{"compound": "Be4BPS4", "space_group": "No. 31", "method": "HISS", "calculated HISS band gap [eV]": 3.39, "calculated Eg^dir − Eg (HISS) [eV]": 0.00}
{"compound": "MgB16N16", "space_group": "P2/m", "method": "HISS", "calculated HISS band gap [eV]": 0.00}
{"compound": "ZnBeS2", "space_group": "Pca21", "method": "HISS", "calculated HISS band gap [eV]": 4.89, "calculated Eg^dir − Eg (HISS) [eV]": 0.00}
{"compound": "MgBe2N2", "space_group": "No. 164", "method": "HISS", "calculated HISS band gap [eV]": 6.19, "calculated Eg^dir − Eg (HISS) [eV]": 1.41}
{"compound": "SrCdO2", "space_group": "No. 166", "method": "HISS", "calculated HISS band gap [eV]": 3.96, "calculated Eg^dir − Eg (HISS) [eV]": 0.56}
{"compound": "Mg3Be12Sc2N12", "space_group": "P-31m", "method": "HISS", "calculated HISS band gap [eV]": 3.84}
{"compound": "NaAlSiSe4", "space_group": "No. 82", "method": "HISS", "calculated HISS band gap [eV]": 4.17, "calculated Eg^dir − Eg (HISS) [eV]": 0.06}
{"compound": "CuAlGe2P4", "space_group": "No. 82", "method": "HISS", "calculated HISS band gap [eV]": 1.84, "calculated Eg^dir − Eg (HISS) [eV]": 0.13}
{"compound": "Lu2Zn6Th2O6S7", "space_group": "No. 38", "method": "HISS", "calculated HISS band gap [eV]": 3.72, "calculated Eg^dir − Eg (HISS) [eV]": 0.00}
{"compound": "ScIn5Al6O18", "space_group": "No. 8", "method": "HISS", "calculated HISS band gap [eV]": 5.69}
{"compound": "Lu2Zn4HfO4S5", "space_group": "No. 119", "method": "HISS", "calculated HISS band gap [eV]": 4.27, "calculated Eg^dir − Eg (HISS) [eV]": 0.05}
{"compound": "spinel magnesium indium sulfide", "method": "HISS", "calculated HISS band gap [eV]": 3.12, "calculated Eg^dir − Eg (HISS) [eV]": 0.00}
{"compound": "CaMg2N2", "space_group": "P-3m1", "method": "HISS", "calculated HISS band gap [eV]": 4.11, "calculated Eg^dir − Eg (HISS) [eV]": 0.00, "measured": "band gap = 3.2 eV (trigonal P-3m1, powder, 300 K, diffuse reflectance)"}
{"compound": "Ba2CaZrH2O4", "space_group": "No. 123", "method": "HISS", "calculated HISS band gap [eV]": 4.68, "calculated Eg^dir − Eg (HISS) [eV]": 0.00}
{"compound": "Ba18Y11BiMo6O54", "space_group": "No. 2", "method": "HISS", "calculated HISS band gap [eV]": 1.42}
{"compound": "LiCaMg3N3", "space_group": "No. 160", "method": "HISS", "calculated HISS band gap [eV]": 4.09, "calculated Eg^dir − Eg (HISS) [eV]": 0.00}
{"compound": "SiC", "space_group": "Cmc21", "method": "HISS", "calculated HISS band gap [eV]": 3.85, "calculated Eg^dir − Eg (HISS) [eV]": 0.05, "measured": "SiC (phase not stated): band gap = 2.9 eV"}
{"compound": "boron nitride", "space_group": "No. 160", "method": "HISS", "calculated HISS band gap [eV]": 8.01, "calculated Eg^dir − Eg (HISS) [eV]": 2.38, "measured": "BN (hexagonal, P63/mmc): band gap = 5.9 eV (direct)"}
{"compound": "Ga11AlO18", "space_group": "Cm", "method": "HISS", "calculated HISS band gap [eV]": 5.59}
{"compound": "Li2CaMg2ON2", "space_group": "R-3m", "method": "HISS", "calculated HISS band gap [eV]": 4.12, "calculated Eg^dir − Eg (HISS) [eV]": 0.00}
{"compound": "Y2Zn4HfO4S5", "space_group": "P-4m2", "method": "HISS", "calculated HISS band gap [eV]": 4.29, "calculated Eg^dir − Eg (HISS) [eV]": 0.00}
{"compound": "Li2C2", "space_group": "Immm", "method": "HISS", "calculated HISS band gap [eV]": 5.15, "calculated Eg^dir − Eg (HISS) [eV]": 0.07}
{"compound": "Ca2Cd15Al2Si6O32", "space_group": "No. 2", "method": "HISS", "calculated HISS band gap [eV]": 4.05, "calculated Eg^dir − Eg (HISS) [eV]": 0.00}
{"compound": "CdIn2GeP4", "space_group": "No. 31", "method": "HISS", "calculated HISS band gap [eV]": 2.08, "calculated Eg^dir − Eg (HISS) [eV]": 0.00}
{"compound": "corundum-type gallium(III) oxide", "method": "HISS", "calculated HISS band gap [eV]": 5.88, "calculated Eg^dir − Eg (HISS) [eV]": 0.27, "measured": "band gap = 5.1 eV (α, corundum)"}
{"compound": "wurtzite aluminum phosphide", "space_group": "No. 186", "method": "HISS", "calculated HISS band gap [eV]": 3.00, "calculated Eg^dir − Eg (HISS) [eV]": 0.70, "measured": "AlP (F-43m): band gap = 2.45 eV (300 K, indirect)"}
{"compound": "wurtz-stannite Li2CdGeO4", "method": "HISS", "calculated HISS band gap [eV]": 5.11, "calculated Eg^dir − Eg (HISS) [eV]": 0.16}
{"compound": "LiB6C", "space_group": "Amm2", "method": "HISS", "calculated HISS band gap [eV]": 2.33, "calculated Eg^dir − Eg (HISS) [eV]": 0.49}
{"compound": "Zn5SeS4", "space_group": "No. 119", "method": "HISS", "calculated HISS band gap [eV]": 3.56, "calculated Eg^dir − Eg (HISS) [eV]": 0.00}
{"compound": "Y3W2SbO12", "space_group": "No. 7", "method": "HISS", "calculated HISS band gap [eV]": 3.30, "calculated Eg^dir − Eg (HISS) [eV]": 0.11}